Simulation summary

orthorhombic Mo2W (010) surface (space group Fmmm, orthorhombic), slab thickness = 8.9 Å by DFT-LDA -> work function φ 4.99 eV
orthorhombic FeSb2 (001) surface (space group Pnnm, orthorhombic), slab thickness = 6.2 Å by GGA-PBEsol (remark: doubtful) -> work function φ 4.34 eV
graphite (C) (space group P63/mmc, hexagonal), sheet, number of layers: 2 by TPSS (remark: doubtful) -> work function φ 4.14 eV; vs experiment: C (graphene, P63/mmc): work function 4.34 eV (monolayer, film)
trigonal AlCo2Si2 (11-20) surface (space group P-3m1, trigonal), slab thickness = 5.8 Å by GGA-PBEsol -> work function φ 4.95 eV
TaZrHfSe6, antimony dopant on a selenium site (next to 2 Ta and 1 Zr) in a sheet, on 1 of 18 sublattice sites by PW91 -> work function φ 5.03 eV
HfSeTe (space group P3m1), sheet, 5 layers by PBE+D3(BJ) (remark: doubtful) -> work function φ 4.84 eV
Sb2Te3, phosphorus dopant on a tellurium site (3-fold site) in a sheet, with 8.33% phosphorus by HSE (remark: doubtful) -> work function φ 5.27 eV
hexagonal AlTi3 (0001) surface (space group P63/mmc, hexagonal), slab thickness = 4.6 Å by DFT-LDA -> work function φ 4.40 eV
rock salt TiN (110) surface (space group Fm-3m, cubic), slab thickness = 7.5 Å by GGA-PBE -> work function φ 3.05 eV; vs experiment: TiN (Fm-3m): work function 3.74 eV (approximate value)
MoWTe2S2, sheet by HSEsol (remark: doubtful: this k-mesh is coarse for a metal) -> work function φ 4.67 eV
tetragonal Cu2As (100) surface (space group P4/nmm, tetragonal), slab thickness = 9.4 Å by r2SCAN+rVV10 -> work function φ 4.97 eV
TiH2, (101) film, ~8 Å thick by DFT-LDA -> work function φ 4.44 eV
Pt2Mo-type Ni2V (010) surface, slab thickness = 5.3 Å by r²SCAN -> work function φ 4.48 eV
HfTiN2 (space group P4/mmm), (110) surface, 6.5 Å film by DFT-LDA -> work function φ 2.75 eV
tetragonal CdCoIrSi (110) surface (space group P4mm, tetragonal), slab thickness = 4.0 Å by DFT-LDA -> work function φ 4.82 eV
hexagonal AlRh3 (0001) surface (space group P63/mmc, hexagonal), slab thickness = 8.6 Å by BLYP -> work function φ 4.46 eV
RuPdGe2 (space group Pmn21), (010) surface, 5.8 Å film by HSE03 -> work function φ 4.92 eV
rhombohedral GeSe (space group R3m), sheet, 3 layers by DFT-LDA (remark: doubtful) -> work function φ 5.20 eV; vs experiment: GeSe (Pnma): work function 5.27 eV (photoemission)
B20 NiSi (space group P213), (001) surface, 8.9 Å film by GGA-PBE -> work function φ 4.71 eV; vs experiment: NiSi (Pnma): work function 4.7 eV
PbInTe2, (110) film, thickness ≈ 13 Å, indexed as {100} in the underlying cubic cell, Ge substituted for the outermost Pb by GGA-PBEsol -> work function φ 4.55 eV
Mo3TaSe8, neutral selenium vacancy (site 4 of 4) in a sheet, 36-site supercell by r²SCAN (remark: doubtful) -> work function φ 5.56 eV
monoclinic Mo6C5 (110) surface (space group C2/m, monoclinic), slab thickness = 13.2 Å by r2SCAN+SOC -> work function φ 3.93 eV
1T-TaS2, sheet, 1 monolayer by GGA-PBE -> work function φ 5.05 eV; vs experiment: TaS2 (P-3m1): work function 5.2 eV
hcp Zn (0001) surface, slab thickness = 14.8 Å by GGA-PBE -> work function φ 4.10 eV; vs experiment: work function 4.26 eV ((0001) face, photoelectric)